Simulation summary

1. MgYPt2 [#225], (110) face, film thickness 9.4 Å: r²SCAN+SOC work function 3.39 eV
2. LaVO4 [#88], (001) face, film thickness 14.8 Å: HISS+SOC calculated smallest direct gap 5.348 eV
3. Mg4Zn4S5Se3 [#156], neutral Zn-site vacancy (VZn) (site 1 of 4), 48-atom supercell, elemental reference states: PBEsol (remark: doubtful) formation energy 4.23 eV
4. NiCu3Al2 [#156], substitutional Si impurity at the Al site (SiAl) (site 3 of 4), 25% Si substitution: LDA density of states within about 0.4 eV of the Fermi level 0.527 states/eV per atom, net spin moment of the cell 0.001 μB, largest spin moment on one atom 0.001 μB
5. Mg2ZrTiN4 [#10], substitutional Sc impurity at the Zr site (ScZr), 1 out of 4: HSE06 calculated widest gap near the Fermi level 1.580 eV, calculated gap between filled and empty levels 0.000 eV
6. Fr3IrF6 [#225]: PET-MAD-S 1.6 (machine-learned potential) lowest optical phonon at the zone centre (negative if imaginary) -50.62 cm⁻¹
7. Mg2Cd4S3Se3 [P2/m], Cl substituting for Se (next to 2 Cd and 4 Mg), 1 in 6: PBEsol substitution energy -0.47 eV
8. B2 FeSi, substitutional Ge impurity at the Si site (GeSi), 1 out of 16: SG4 density of states within about 0.4 eV of the Fermi level 0.500 states/eV per atom
9. AgGaP2Se6 [#163]: r²SCAN+D3(BJ) volume 23.4 Å³/atom; vs observed: volume 23.44 Å³/atom (diffraction)
10. VAlF5 [#71], (001) face, film thickness 11.3 Å: PBEsol ionization energy 5.34 eV
11. Mg3ZnO4 [C2/m], neutral Mg vacancy (site 3 of 3), 32-atom cell: r2SCAN largest spin moment on one atom 0.315 μB
12. Hf2Ta2Se7Te [#6], substitutional Bi impurity at the Se site (BiSe) (site 5 of 7), 1 out of 14: r2SCAN density of states within about 0.4 eV of the Fermi level 0.421 states/eV per atom
13. ScAgSnS4 [#74], substitutional Bi impurity at the Sn site (BiSn), 1 out of 4: r2SCAN lattice constant a 7.570 Å, lattice constant b 7.694 Å, lattice constant c 10.88 Å, mean distance from the doped site to its 6 nearest neighbours 2.772 Å, change in volume per atom 1.595 %
14. Sc3TiN4 [#221]: r²SCAN+rVV10 density of states within about 0.4 eV of the Fermi level 0.168 states/eV per atom
15. RbTlCdSe2 [C2/m], As substituting for Se (3-fold site), 1 in 12: LDA net spin moment of the cell 0.996 μB, largest spin moment on one atom 0.484 μB
16. L12 FePt3 [Pm-3m], Rh substituting for Fe, 1 in 8: r²SCAN+rVV10 (remark: not the ground state; doubtful: it includes the strain energy of another functional's geometry) substitution energy 1.04 eV